Calculated properties

According to DFT-PBE, LaRuSi in P4/nmm, #129 (compare: unasked) has a V_atom (PBE) of 21.65 Å^3/atom and a GGA-PBE formation energy E_form of -0.782 eV per atom. Measurements on it find a volume of 20.92 Å³/atom (diffraction).
According to DFT-PBE, Na3InThO5 in Cm, #8 (compare: mixture) has a V_atom (PBE) of 14.24 Å^3/atom and a GGA-PBE formation energy E_form of -2.156 eV per atom.
According to DFT-PBE, gamma-manganese dioxide in C2/m, #12 (compare: elements) has a V_atom (PBE) of 9.86 Å^3/atom, a GGA-PBE formation energy E_form of -1.674 eV per atom and a maximum atomic magnetic moment (PBE) of 2.35 μ_B. Experimentally, it has a volume of 9.73 Å³/atom (diffraction). Experimentally, MnO2 (phase not stated) has a formation enthalpy of -520.1 kJ/mol (298 K).
According to DFT-PBE, TaOs3SiB in P-62m (compare: mixture) has a V_atom (PBE) of 12.96 Å^3/atom and a GGA-PBE formation energy E_form of -0.401 eV per atom.
According to DFT-PBE, BiTe in P-3m1 (compare: elements) has a V_atom (PBE) of 36.31 Å^3/atom and a GGA-PBE formation energy E_form of -0.201 eV per atom. As measured, it has a volume of 33.94 Å³/atom (diffraction) and a formation enthalpy of -34 kJ/mol (298 K, EMF of concentration cells).
According to DFT-PBE, MgCuAl2 in Cmcm (compare: elements) has a V_atom (PBE) of 16.62 Å^3/atom and a GGA-PBE formation energy E_form of -0.186 eV per atom. As measured, it has a volume of 16.55 Å³/atom (diffraction) and a formation enthalpy of -63.3 kJ/mol.
According to DFT-PBE, CsNi3Sn5 in P6/mmm, #191 (compare: unasked) has a V_atom (PBE) of 27.03 Å^3/atom and a GGA-PBE formation energy E_form of -0.225 eV per atom.
At the DFT-PBE level, U2Co5B4 in Fmmm, #69 (compare: mixture) shows a V_atom (PBE) of 11.10 Å^3/atom, a GGA-PBE formation energy E_form of -0.393 eV per atom and a maximum atomic magnetic moment (PBE) of 0.96 μ_B.
At the DFT-PBE level, Ta3WC3 in R3m, #160 (compare: mixture) shows a V_atom (PBE) of 12.13 Å^3/atom and a GGA-PBE formation energy E_form of -0.488 eV per atom.
According to DFT-PBE, SrP2O6 (strontium metaphosphate) in C2, #5 (compare: structure) has a V_atom (PBE) of 14.69 Å^3/atom and a GGA-PBE formation energy E_form of -2.475 eV per atom. In experiments on SrP2O6 (phase not stated), the formation enthalpy is -587.5 kcal/mol (derived from vapour pressure data, Knudsen effusion). In experiments on SrP2O6 (P21/c), the volume is 13.76 Å³/atom (diffraction).
According to DFT-PBE, LiOH·H2O in P2, #3 (compare: structure) has a V_atom (PBE) of 7.22 Å^3/atom and a GGA-PBE formation energy E_form of -1.185 eV per atom. In experiments on LiH3O2 (C2/m), the volume is 7.59 Å³/atom (diffraction). In experiments on LiOH(H2O) (C2/m), the formation enthalpy is -790.5 kJ/mol (298 K).
According to DFT-PBE, Sc4Ir7Si6 in Im-3m, #229 (compare: elements) has a V_atom (PBE) of 15.40 Å^3/atom and a GGA-PBE formation energy E_form of -1.047 eV per atom.
At the DFT-PBE level, MnNiSn in F-43m (compare: mixture) shows a V_atom (PBE) of 17.06 Å^3/atom, a GGA-PBE formation energy E_form of -0.049 eV per atom and a maximum atomic magnetic moment (PBE) of 3.38 μ_B.
At the DFT-PBE level, Ta3C2N in P6_3/mmc, #194 (compare: mixture) shows a V_atom (PBE) of 11.12 Å^3/atom and a GGA-PBE formation energy E_form of -0.767 eV per atom.
According to DFT-PBE, CrOCl in Pmmn (compare: mixture) has a V_atom (PBE) of 18.30 Å^3/atom, a GGA-PBE formation energy E_form of -1.600 eV per atom and a maximum atomic magnetic moment (PBE) of 2.42 μ_B. In the lab, it shows a formation enthalpy of -566.47 kJ/mol (298 K).
At the DFT-PBE level, Li4SnS4 in I-4 (compare: structure) shows a V_atom (PBE) of 22.06 Å^3/atom and a GGA-PBE formation energy E_form of -1.033 eV per atom.
At the DFT-PBE level, CdZrF6 (cadmium hexafluorozirconate) in Fm-3m, #225 (compare: mixture) shows a V_atom (PBE) of 19.55 Å^3/atom and a GGA-PBE formation energy E_form of -3.177 eV per atom.
At the DFT-PBE level, LiAlC in Pnma, #62 (compare: mixture) shows a V_atom (PBE) of 10.15 Å^3/atom and a GGA-PBE formation energy E_form of -0.135 eV per atom.